Task: estimate the r2SCAN+rVV10 result for TaPF (P3m1).
Answer: DOS near E_F (about ±0.2 eV) 0.602 states/eV per atom and average Fermi velocity 3.998 10⁵ m/s

Experiment gives SiSe2 (Ibam) a highest zone-centre phonon of 515 cm⁻¹ (bulk chain structure of edge-sharing tetrahedra, Raman).
Task: estimate the rev-vdW-DF2 result for orthorhombic SiSe2 (remark: without LO-TO splitting).
Answer: top zone-centre optical mode 484 cm^-1

Task: estimate the GGA-PBEsol result for Fe3N4 (Fd-3m) (remark: doubtful: a reported test of magnetic order or of stability may not show what is said of it).
Answer: net spin moment 0.4 μB/atom

Q: What does AM05 give for an isolated sheet of ZrVAs2Cl2 (remark: doubtful: it includes the strain energy of another functional's geometry)?
A: The formation energy per atom is -0.7 eV atom⁻¹.

Q: What does PET-OMAD-S (machine-learned potential) give for YGaAlN3 (P1)?
A: The volume per atom is 13 Å³ per atom.

Task: estimate the r2SCAN+rVV10 result for an isolated sheet of Li3ScGa2S6.
Answer: CBM depth below vacuum 4.4 eV

Task: estimate the SevenNet-l3i5 (machine-learned potential) result for Na6Se2O8FCl (Fm-3m).
Answer: isotropic aggregate V_P 4.837 km/s, S-wave velocity of the polycrystalline material 2.706 km/s and Debye temperature from elastic constants 355.4 K

Q: What does r²SCAN give for an isolated sheet of ZrSSe (remark: doubtful)?
A: The CBM depth below vacuum is 5.2 eV.

Task: estimate the PBEsol+U result for FePb2TaO6 (Pmna) (remark: not the ground state; doubtful: it includes the strain energy of another functional's geometry).
Answer: relative energy E_rel (reference: C2/m ordering) 8.116 meV per atom

Task: estimate the MACE-MPA-0 (machine-learned potential) result for Na6SbAsO8 (P23) (remark: without LO-TO splitting).
Answer: top zone-centre optical mode 748 cm^-1

Task: estimate the LDA result for HfTiTaN3 (P-3m1) (P-3m1 ordered phase, 0% dissimilar pairs).
Answer: density 12.21 g/cm^3, mean NN distance 2.155 Å, lattice constant a 3.065 Å and lattice parameter c 15.02 Å

Q: What does GGA-PBEsol give for HfMn3Fe3Ge6 (P2) (-2% uniaxial strain parallel to [100])?
A: The d_max from Ge to its first coordination shell is 2.739 Å and the mean strain normal to the load axis is 0.449 %.